First-principles data

As measured, CsCl (Pm-3m) has a static permittivity of 7.2 (table mostly at 300 K). r2SCANh predicts that B2 cesium chloride has a static permittivity of 7.3.
In the lab, PbO (P4/nmm) shows a static permittivity of 25.9 (tetragonal, 298 K). RPBE gives lead(II) oxide (space group P4/nmm) (remark: it relaxed far from the starting structure) a static permittivity of 10.7.
Measurements on GaAs (F-43m) find a static permittivity of 13.2 (cubic). r2SCAN0 gives gallium arsenide a static permittivity of 11.8.
In the lab, B4C (rhombohedral, R-3m) shows a static permittivity of 10. r2SCAN+rVV10 predicts that boron carbide (space group Cm) has a static permittivity of 7.8.
In the lab, FeCO3 (R-3c) shows a static permittivity of 7 (siderite, mineral, radio to microwave frequency). r2SCAN+D3, with HSE06's ε∞ predicts that siderite (iron carbonate) (space group R-3c) (remark: D3 may have made this false) has a static permittivity of 7.8.
As measured, NiTa2O6 (P42/mnm) has a static permittivity of 25 (ceramic, at microwave frequency). HSE06+D3 predicts that trirutile-type nickel tantalate (remark: D3 may have made this false) has a static permittivity of 27.2.
Experimentally, BaGa2Ge2O8 (P21/c) has a static permittivity of 7 (P21/a, ceramic, at ~13 GHz, 98% dense). HSE06 gives BaGa2Ge2O8 (space group P21/c) a static permittivity of 7.3.
As measured, BaTi4O9 (Pmmn) has a static permittivity of 37.2 (ceramic, microwave frequency, with about 4 wt% crystalline sintering additive). BLYP predicts that barium tetratitanate (space group Pmmn) has a static permittivity of 74.3.
In the lab, SrGa2O4 (P21/c) shows a static permittivity of 9.2 (ceramic, microwave frequency, sintered at 1275 C). r2SCAN0 predicts that strontium gallate (space group P21/c) has a static permittivity of 9.3.
Experimentally, PbWO4 (I41/a) has a static permittivity of 21.4 (ceramic, microwave frequency). r2SCAN gives stolzite (lead tungstate) a static permittivity of 22.9.
When CuBr (F-43m) is measured, the static permittivity is 7.9 (γ, 298 K). HSEsol predicts that gamma-copper(I) bromide (space group F-43m) has a static permittivity of 6.2.
PBE+U predicts that gamma(H)-Bi2MoO6 has a static permittivity of 36.5.
In the lab, EuSe (Fm-3m) shows a static permittivity of 9.4. PBE0 predicts that rock-salt europium selenide has a static permittivity of 12.8.
In the lab, BaZrO3 (Pm-3m) shows a static permittivity of 40 (cubic perovskite, ceramic, 10 K, dielectric spectroscopy). PBEsol gives cubic barium zirconate (space group Pm-3m) a static permittivity of 75.0.
As measured, DyFeO3 (Pnma) has a static permittivity of 24.2 (along b, 2 K, LCR meter at 27 kHz). B3LYP predicts that orthorhombic dysprosium orthoferrite has a static permittivity of 31.2.
When LiZnNbO4 (P4322) is measured, the static permittivity is 15.6 (powder, microwave dielectric measurement). PBEsol predicts that tetragonal spinel LiZnNbO4 (space group P4322) has a static permittivity of 17.0.
PBE gives Al2Mo3O12 (space group P21/c) a static permittivity of 7.0.
As measured, CuAlO2 (R-3m) has a static permittivity of 9.3 (single crystal, in the basal plane, infrared reflectance and fringe fit). PBE0 predicts that delafossite copper aluminum oxide (space group R-3m) has a static permittivity of 8.4.
Measurements on NaBrO3 (P213) find a static permittivity of 5.7 (298 K, at 1 kHz, constant stress). B3LYP gives sodium bromate (space group P213) a static permittivity of 6.0.
As measured, Zn2Te3O8 (C2/c) has a static permittivity of 16.2 (ceramic, at 4.9 GHz). LDA gives Zn2Te3O8 (space group C2/c) a static permittivity of 17.5.
In experiments on Sr(Y0.5Ta0.5)O3 (alloy, perovskite), the static permittivity is 28 (ceramic, microwave frequency). r2SCAN+rVV10 gives double perovskite strontium yttrium tantalate a static permittivity of 25.1.
When LiGaO2 (Pna21) is measured, the static permittivity is 8.5 (for longitudinal-wave transducer element). r2SCAN+rVV10 predicts that β-lithium gallate has a static permittivity of 6.5.
Experiment gives BiTaO4 (phase not stated) a static permittivity of 43.5 (ceramic, at microwave frequency). PBE0 predicts that BiTaO4 (space group Pnna) has a static permittivity of 49.0.
As measured, ZnGeP2 (I-42d) has a static permittivity of 11.48 (chalcopyrite). HSE06+D3 predicts that chalcopyrite-type zinc germanium phosphide has a static permittivity of 11.0.
As measured, Cr2O3 (R-3c) has a static permittivity of 13.3. HSE06+D3 gives Cr2O3 (space group R-3c) a static permittivity of 10.0.
Measurements on InBr (Cmcm) find a static permittivity of 34.7. PBE+D3 gives indium(I) bromide (space group Cmcm) a static permittivity of 36.6.
In the lab, Y2SiO5 (C2/c) shows a static permittivity of 10.39 (monoclinic, single crystal, along b, 296 K, multi-mode whispering gallery microwave resonator). HSE06 predicts that X2-yttrium orthosilicate (space group C2/c) has a static permittivity of 10.8.
Experimentally, CaO (Fm-3m) has a static permittivity of 11.1 (infrared dielectric response). r2SCAN+rVV10 predicts that calcium oxide has a static permittivity of 13.6.
Experimentally, CaTe2O5 (phase not stated) has a static permittivity of 19.3 (ceramic, at 10 GHz). HSE06 predicts that CaTe2O5 (space group P21/c) has a static permittivity of 12.1.
As measured, SmPO4 (P21/c) has a static permittivity of 11.1 (ceramic, at microwave frequency). PBE0 gives SmPO4 (space group P21/c) a static permittivity of 11.1.
As measured, GaP (F-43m) has a static permittivity of 10.75. revPBE+D3 gives gallium phosphide a static permittivity of 12.0.
In the lab, LiIO3 (P63) shows a static permittivity of 6.6 (for longitudinal-wave transducer element). r2SCAN0 predicts that lithium iodate (space group P63) has a static permittivity of 7.0.